* 2H delafossite silver aluminium oxide, B incorporated on the Al sublattice (B_Al), site fraction 1/8: DSH calculated maximum bandgap in the neighbourhood of the Fermi energy 3.150 eV, calculated E_gap (HOMO-LUMO) 3.150 eV [lab value: undoped AgAlO2 (Pna21): band gap 2.83 eV]
* (100)-oriented FeCo2Pt surface in I-4m2, 7.2 Å slab: GGA-PBEsol magnetization M 1.69 μB per atom
* MgGa2 in P63/mmc, (0001) surface, 6.8 Å film: HISS (remark: doubtful: the cells may differ in a second way, such as a distortion that only some of them made, so their differences needn't come from the stated change) density of electronic states g(E) within roughly 0.2 eV on either side of the Fermi level 0.314 states/eV per atom
* Mn4AlGe in Pmc2_1: GGA-PBEsol density of electronic states g(E) within roughly 0.4 eV on either side of the Fermi level 0.922 states/eV per atom, spin polarization around the Fermi energy 15.84 %, highest spin magnetic moment among all atomic sites 1.968 μ_B
* Cd2Hg2Mg5ZnSe10 in Pm: r²SCAN50 median of the optical transition energies 8.693 eV
* Ti2Co5Ag3 in P3m1: GGA-PBEsol E_f 0.27 eV/atom
* (110)-oriented V2Cr2GaSe8 surface in Imm2, 5.0 Å slab: CHGNet 0.3.0 (machine-learned potential) γ_surf 0.13 J m-2
* TlGeF2Br in P2_1/m, 2D sheet, 1L nanosheet: rVV10 E_f -1.65 eV/atom
* Ni3Sn2 in C2/m, Al substituting for Sn (6-fold site), 1 in 12: LDA density of electronic states g(E) within roughly 0.4 eV on either side of the Fermi level 0.563 states/eV per atom
* (110)-oriented ZnSnBi2 surface in I-42d, 4.6 Å slab: HSE electron affinity 4.00 eV
* (100)-oriented SrAu2Ag2 surface in I4/mmm, 8.3 Å slab: optB88-vdW vacuum work function 3.79 eV
* (11-20)-oriented IrCo2AgAl4 surface in R-3m, 10.4 Å slab: HSE calculated band-gap energy 0.00 eV
* (110)-oriented Y2CoZn surface in P4/mmm, 7.2 Å slab: HSE (remark: doubtful: it includes the strain energy of another functional's geometry) γ_surf 1.34 J m-2
* LaFe4Al8 in I4/mmm, neutral Fe vacancy, 26-atom cell, from the pure elements: HSE (remark: doubtful: it includes the strain energy of another functional's geometry) energy of formation 1.60 eV
* (100)-oriented ScNi2Al2 surface in P4/nmm, 3.8 Å slab: HSE (remark: doubtful: it includes the strain energy of another functional's geometry) γ_surf 1.56 J m-2
* Hf3S2SeTe3 in R3, sheet, 1 layer: PET-MAD-S 1.6 (machine-learned potential) (remark: doubtful: it includes the strain energy of another functional's geometry) E_f -1.33 eV/atom
* BaSr3Bi2S in I4mm: SOGGA electron band mass 0.07 m_0
* YAu2 in I4/mmm: mBEEF density of electronic states g(E) within roughly 0.4 eV on either side of the Fermi level 0.351 states/eV per atom
* CsNdS2 in R-3m: LDA magnetization M 0.75 μB per atom
* MoPt3Ni3 in P6_3/m: r²SCAN V/N 13.3 Å^3/atom
* LaCuZnGa2 in I-4m2: HSE density of electronic states g(E) within roughly 0.4 eV on either side of the Fermi level 0.333 states/eV per atom
* Al2Te3 in I41md: r²SCAN+D4 (remark: doubtful: it includes the strain energy of another functional's geometry) E_f -0.51 eV/atom [lab value: Al2Te3 (phase not stated): formation enthalpy -78 kcal/mol (298 K, combustion microbomb calorimetry)]
* FeSbSe in P21/c, (001) surface, 11.3 Å film: r²SCAN (remark: doubtful) highest spin magnetic moment among all atomic sites 2.831 μ_B
* (11-20)-oriented Hf6CN2 surface in P-31m, 8.3 Å slab: HISS (remark: doubtful) density of electronic states g(E) within roughly 0.2 eV on either side of the Fermi level 0.567 states/eV per atom